PdNiGeSi [Pmn21], (100) surface, 5.2 Å film
functional: PW91
WF: 4.50 eV

ordered Hg₀.₁₂₅Zn₀.₈₇₅S [Pm, no. 6]
functional: HSE06@PBE
computed energy gap: 2.42 eV

wurtzite BeO [P6₃mc, no. 186], Fᵢ (q = 0), 36-atom simulation cell
functional: DFT (LDA)
total magnetization of the cell: 1 μ_B
maximum local spin moment: 0.544 μ_B

HfTaNbC3 [Imm2], (010) surface, 9.0 Å film
functional: DFT (r2SCAN)
average nearest-neighbour interatomic distance: 2.168 Å
film thickness (nucleus to nucleus): 6.825 Å
minimum interatomic distance: 2.056 Å

NaCl, (110)-oriented surface, 10.0 Å thick
functional: PET-OMat-S (machine-learned potential)
γ_surf: 0.32 J/m^2
experiment: NaCl (Fm-3m): surface energy = 0.3 J/m² (single crystal)

KLaTiO4 [P4/nmm], (100) surface, 3.8 Å film
functional: DFT (r2SCAN)
computed lowest direct bandgap: 3.966 eV
experiment: bulk KLaTiO4 (P4/nmm): band gap = 4.09 eV (powder)

AgSnSe₂ [R3̄m, no. 166], V_Sn (q = 0), 28-atom supercell, elemental reference states
functional: PET-OMAD-S (machine-learned potential)
energy of formation: 1.19 eV

RhPd₂ [P3̄m1, no. 164], (0001)-oriented surface, 6.7 Å thick
functional: DFT (r2SCAN)
remark: doubtful: it includes the strain energy of another functional's geometry
γ_surf: 1.54 J/m^2

InC [P63/mmc], (0001) surface, 7.5 Å film
functional: DFT-PBEsol
average nearest-neighbour interatomic distance: 2.213 Å
film thickness (nucleus to nucleus): 4.971 Å
minimum interatomic distance: 2.213 Å

NaO₂, (010)-oriented film, thickness ≈ 8 Å
functional: DFT (r2SCAN)
DOS within ~0.2 eV of E_F: 1.024 states/eV per atom

rutile HfO2 [P42/mnm], neutral Hf vacancy, 24-atom cell, Hf-rich
functional: DFT-PBEsol
energy of formation: 17.69 eV

ordered GaSe₀.₇₅S₀.₂₅, two-dimensional (2D) nanosheet
functional: SCAN
remark: doubtful
VBM depth below vacuum: 6.25 eV